DFT results

CuCdGaTe₃ (copper cadmium gallium telluride) (No. 8) by MACE-MPA-0 (machine-learned potential) => V/N 31 Å3/atom
Ti3Mo2Pt (P4/mmm) by r2SCAN meta-GGA => V/N 16 Å3/atom
MgAgSb (F-43m) by PET-OMat-S (machine-learned potential) => V/N 23 Å3/atom [observed: MgAgSb (I-4c2): volume 22.27 Å³/atom (diffraction)]
La-Au-Zn-Ga compound LaAuZnGa₂ (No. 119) by MACE-MPA-0 (machine-learned potential) => V/N 21 Å3/atom
SrMoF6 (C2/m), +0.75% biaxial strain in the (100) plane by r2SCAN meta-GGA (remark: doubtful: it relaxed to a cell whose proportions differ from the given one's by over 8%) => V/N 14 Å3/atom
TaNb₅N₆ (tantalum niobium nitride) (No. 189) by HSE06 hybrid DFT => V/N 10 Å3/atom
ZnY₃C (zinc yttrium carbide) (No. 221) by MACE-MPA-0 (machine-learned potential) => V/N 23 Å3/atom
Co₂AlSi₂ (cobalt aluminum silicide) (No. 164), +0.75% biaxial strain in the (10-10) plane by PET-OMat-S (machine-learned potential) => V/N 13 Å3/atom
ordered HgS₀.₆Te₀.₄ (No. 119) by GGA-PBEsol => V/N 29 Å3/atom
Pb₄MgS₅ (lead magnesium sulfide) (No. 166), at 0.5 GPa by HISS => V/N 24 Å3/atom
Ca₂ZrPbO₆ (calcium zirconium lead oxide) (No. 146) by r2SCAN meta-GGA => V/N 14 Å3/atom
ScPt2Ag (P4/mmm) by r²SCAN+SOC => V/N 17 Å3/atom
half-Heusler ScRhTe by HSE06 hybrid DFT => V/N 20 Å3/atom
NbVF₆ (niobium vanadium fluoride) (No. 139) by GGA-PBEsol => V/N 16 Å3/atom
Rb₂NaLuF₆ (rubidium sodium lutetium fluoride) (No. 87) by r2SCAN meta-GGA => V/N 17 Å3/atom
nickel diselenide (NiSe₂) (No. 164), -2.4% biaxial strain in the (0001) plane by r²SCAN+rVV10 => V/N 18 Å3/atom [observed: unstrained NiSe2 (Pa-3): volume 17.67 Å³/atom (diffraction)]
Ta-Mo-Pd compound Ta₂MoPd (No. 225) by r2SCAN meta-GGA => V/N 17 Å3/atom
GeSbSe₃ (No. 148) by SevenNet-l3i5+D3(BJ) (machine-learned potential) => V/N 26 Å3/atom
Y₄NO₃ (No. 221) by TPSS => V/N 14 Å3/atom
Pt4Ni (I4/m) by EAM (force field) => V/N 14 Å3/atom
gallium-III (No. 139) by TM => V/N 17 Å3/atom [observed: Ga (Cmcm): volume 18.68 Å³/atom (257 K, diffraction)]
CdScGaSe2Te2 (C2) by MACE-MPA-0 (machine-learned potential) => V/N 33 Å3/atom
K₂BiOF₅ (No. 107) by PBE0 => V/N 20 Å3/atom
Sc₃SnO (scandium tin oxide) (No. 221) by HSE06 hybrid DFT => V/N 17 Å3/atom
Ga₃B₂As₄Sb (No. 160) by r²SCAN+D3(BJ) => V/N 20 Å3/atom
LaSc2Mg3 (P4/mmm) by GGA-PBEsol => V/N 25 Å3/atom
ordered Cd₀.₂Zn₀.₈S₀.₆Te₀.₄ (No. 160), at 4 GPa by r2SCAN meta-GGA => V/N 23 Å3/atom
Zr₂Ti₂SnSb (zirconium titanium tin antimonide) (No. 107) by r2SCAN meta-GGA => V/N 21 Å3/atom
chalcopyrite zinc silicon phosphide (No. 122), at 10 GPa by WC => V/N 17 Å3/atom
AgCuZnSiTe₄ (No. 82) by HSE06 hybrid DFT => V/N 28 Å3/atom
TiGa2Al3 (P-4m2) by HISS => V/N 17 Å3/atom
Zr-Nb-Pd-Ga compound ZrNb₃Pd₄Ga₄ (No. 8) by r2SCAN meta-GGA => V/N 16 Å3/atom